Computed values

PW91 run on antiperovskite Ca3SbN, uniaxially strained by +2% along [110] finished: mean atomic volume = 23.2 Å^3/atom; vs experiment: unstrained Ca3SbN (Pm-3m): volume 22.87 Å³/atom (diffraction)
PET-MAD-S 1.6 (machine-learned potential) run on Ni3Sn-type Ti3In finished: mean atomic volume = 18.0 Å^3/atom
DFT-PBE run on ordered Na0.5Li0.5Se0.75S0.25 in #156 finished: E_f = -0.82 eV per atom
r2SCAN+rVV10 run on 2H-WSe2, under biaxial strain of -1% in the (0001) plane finished: E_strain = 3.436 meV atom⁻¹, half-trace of the in-plane stress tensor (compression negative) = -2.586 GPa
TPSS run on RhCuAl4 in #123, pressure: 2.5 GPa finished: density of states N(E) averaged over approximately E_F ± 0.2 eV = 0.459 states/eV per atom
optB88-vdW run on AsSbSeTe2 in #160 (remark: doubtful: the gap is so narrow that the bands may be inverted) finished: conduction-band effective mass = 0.14 m_e
rev-vdW-DF2 run on ordered MoSe0.5Te1.5 in #156, P3m1 site ordering, fraction of unlike pairs = 20% finished: mean atomic volume = 24.3 Å^3/atom
DFT-PBE run on HfNbO4 in #115, under biaxial strain of -1% in the (001) plane finished: a = 3.542 Å, length of lattice vector c = 5.173 Å, mass per unit volume = 8.580 g/cc, mean nearest-neighbor separation = 2.042 Å, smallest first-neighbour distance of oxygen = 2.032 Å, largest O–ligand distance in the first coordination shell = 2.051 Å
DFT-PBE run on TiGeO4 in Pmmm, -2% uniaxial strain along [100] finished: hole effective mass (harmonic mean over directions) = 1.922 m_e, E_strain = 5.223 meV atom⁻¹, applied uniaxial stress (σ > 0 for tension) = -8.107 GPa
PET-OMat-S (machine-learned potential) run on B2 CeMg finished: bulk modulus K = 28 GPa
DFT-PBE run on ordered Mg0.5Cd0.5Se0.75Te0.25 in #156 finished: a = 4.405 Å, length of lattice vector c = 14.31 Å, mass per unit volume = 4.405 g/cc, mean nearest-neighbor separation = 2.651 Å, smallest first-neighbour distance of tellurium = 2.758 Å, largest Te–ligand distance in the first coordination shell = 2.858 Å
DFT-PBEsol run on CsGeI3 in Pm-3m, on the lattice of CsSnI3 finished: Hill shear modulus = 7.82 GPa, polycrystalline Young's modulus (Hill) = 18.66 GPa, elastic modulus C11 = 24.42 GPa, elastic modulus C12 = 2.96 GPa, elastic modulus C44 = 6.32 GPa
PBE0@PBE run on LuAlO3 in #8 finished: computed E_gap = 6.16 eV
DFT-PBE run on Al2Cu in C2/m finished: mean atomic volume = 14.6 Å^3/atom; vs experiment: Al2Cu (I4/mcm): volume 14.96 Å³/atom (diffraction)
DFT-PBEsol run on MoPtNi in #44, uniaxially strained by -2% along [001] finished: a = 2.695 Å, unit cell dimension b = 3.806 Å, length of lattice vector c = 7.822 Å, mass per unit volume = 14.48 g/cc, mean nearest-neighbor separation = 2.586 Å, smallest first-neighbour distance of platinum = 2.581 Å
hybrid DFT (HSE06) run on TiSSe, 2D sheet, keeping the ZrSSe lattice finished: IP = 6.41 eV
hybrid DFT (HSE06) run on In3P2Sb in #156, under biaxial strain of -2% in the (0001) plane finished: computed E_gap = 0.00 eV
MACE-MPA-0 (machine-learned potential) run on AlN, shear strain of +1.2% between the [0001] and [11-20] directions finished: E_strain = 0.488 meV atom⁻¹, shearing stress = 1.217 GPa
DFT-PBEsol run on ordered Cd0.5Zn0.5Te in #186 (remark: doubtful: it includes the strain energy of another functional's geometry) finished: E_f = -0.35 eV per atom
DFT-PBE run on ordered Si0.5Ge0.25Sn0.25 in #156, uniaxially strained by +1.5% along [11-20] finished: computed E_gap = 0.00 eV
DFT-PBE run on wurtzite BeS, pressure: 10 GPa finished: static ε_r = 6.9
GFN1-xTB (tight binding) run on ordered MoS0.75Se1.25 in #156, under biaxial strain of -1.6% in the (0001) plane (remark: doubtful: it relaxed to a cell whose proportions differ from the given one's by over 8%) finished: E_strain = 5.248 meV atom⁻¹, half-trace of the in-plane stress tensor (compression negative) = -2.782 GPa
SevenNet-l3i5 (machine-learned potential) run on Mo3C2Si in #194 finished: Hill shear modulus = 53.16 GPa, polycrystalline Young's modulus (Hill) = 148.2 GPa, elastic modulus C11 = 271.8 GPa, elastic modulus C12 = 185.6 GPa, elastic modulus C13 = 221.1 GPa, elastic modulus C33 = 329.8 GPa
GFN1-xTB (tight binding) run on AlAs, under biaxial strain of +2% in the (111) plane finished: E_strain = 6.686 meV atom⁻¹, half-trace of the in-plane stress tensor (compression negative) = 2.388 GPa